Calculated properties

According to GGA-PBEsol, a sheet of GeS (+1% biaxial strain in its plane) (remark: doubtful: it relaxed to a cell whose proportions differ from the given one's by over 8%) has an electron affinity of 3.32 eV.
According to GGA-PBEsol, HfKLaNbO$_6$ (space group F$\bar{4}$3m) (at 4.5 GPa) has a density of states within about 0.2 eV of the Fermi level of 0.237 states/eV per atom.
According to GGA-PBEsol, CHf$_2$N$_3$Nb$_2$ (space group I4/mmm) (at 10 GPa) has a volume of 10.8 Å³/atom.
At the r²SCAN level, CuRh2Se4 (space group Fd-3m) (+1.6% biaxial strain in the (001) plane, other dimensions held) shows a mean distance to the nearest neighbour of 2.453 Å, a shortest distance from Rh to its first shell of neighbours of 2.501 Å and a longest distance from Rh to its first shell of neighbours of 2.508 Å.
At the r²SCAN level, Ti3Pb (space group P63/mmc) shows a density of states within about 0.2 eV of the Fermi level of 1.044 states/eV per atom.
At the GGA-PBEsol level, Ag$_6$Se$_5$Te (space group P3m1) shows a lattice constant a of 4.296 Å, a lattice constant c of 18.68 Å, a density of 6.505 g/cm³, a mean distance to the nearest neighbour of 2.536 Å, a shortest distance from Ag to its first shell of neighbours of 2.549 Å and a longest distance from Ag to its first shell of neighbours of 2.708 Å.
At the MACE-MPA-0 (machine-learned potential) level, EuGe2-type CaSi2 (space group P-3m1) shows a volume of 21.2 Å³/atom. In experiments on it, the volume is 22.25 Å³/atom (diffraction).
At the GGA-PBE level, AlC$_2$Ta$_3$ (space group P6$_3$/mmc) (+1.5% uniaxial strain along [0001]) shows a density of states within about 0.4 eV of the Fermi level of 0.177 states/eV per atom.
According to GGA-PBE, CaCs$_5$P$_3$Sr (space group I$\bar{4}$m2) has an energy of formation of -0.43 eV/atom.
According to PET-OMAD-S (machine-learned potential), Cd$_2$Se$_2$Te$_3$Zn$_3$ (space group R3m) has a volume of 28.1 Å³/atom.
According to GGA-PBEsol, a sheet of GaI3 (remark: without LO-TO splitting) has a top optical phonon of 216 cm-1.
According to revPBE, Au2AlSn (space group P-6m2) has a volume of 21.9 Å³/atom.
According to r²SCAN, MoO$_9$W$_2$ (space group P4/mmm) has a computed band gap of 0.17 eV.
At the r2SCAN+rVV10 level, Sn2CS2 (space group I4/mmm) shows a volume of 18.1 Å³/atom.
According to r2SCAN+rVV10, GaIn$_3$SSe$_3$ (space group P3m1) (-3% biaxial strain in the (0001) plane) has a lowest optical phonon at the zone centre (negative if imaginary) of 17.31 cm⁻¹.
According to GGA-PBEsol, GeSi$_9$ (space group Cm) (at 6 GPa) has a hole mass (harmonic mean over directions) of 0.215 m_e.
According to PET-OMAD-S+D3(BJ) (machine-learned potential), Al$_2$AsP (space group R3m) (-1.2% biaxial strain in the (11-20) plane) has an energy relative to the unstrained cell of 2.822 meV/atom and a mean in-plane stress, positive in tension of -1.815 GPa.
At the GGA-PBEsol level, MgZnSSe (space group P3m1) (-0.8% uniaxial strain along [0001]) shows an energy relative to the unstrained cell of 0.402 meV/atom and a uniaxial stress, positive in tension of -0.654 GPa.
According to r²SCAN, ReO3-type F$_3$Sc has a Poisson's ratio (Hill average) of 0.299, a longitudinal speed of sound in a polycrystal of 7.691 km/s, a transverse speed of sound in a polycrystal of 4.116 km/s and an elastic Debye temperature of 537.5 K.
According to GGA-PBE, C$_5$Hf$_8$ (space group R$\bar{3}$m) has a volume of 15.3 Å³/atom.
At the HSE06@PBE level, C$_7$PbSi$_4$ (space group P$\bar{6}$) (+1.5% uniaxial strain along [1-100], other dimensions held) shows a computed smallest direct gap of 0.681 eV.
According to GGA-PBEsol, As$_3$Ga$_5$P$_2$ (space group R3m) (-3% biaxial strain in the (0001) plane) has a mean electron mass of 0.17 m_e.
At the SevenNet-l3i5 (machine-learned potential) level, CIn$_2$O (space group P$\bar{6}$m2) shows a shear modulus (Hill average) of 43.50 GPa, a Young's modulus (Hill average) of 115.6 GPa, an elastic constant C11 of 165.3 GPa, an elastic constant C12 of 107.5 GPa, an elastic constant C13 of 70.61 GPa and an elastic constant C33 of 183.7 GPa.
According to SCAN, CoO$_2$Zn (space group R$\bar{3}$m) (started as C2/m) has a net moment of 0.75 μB/atom.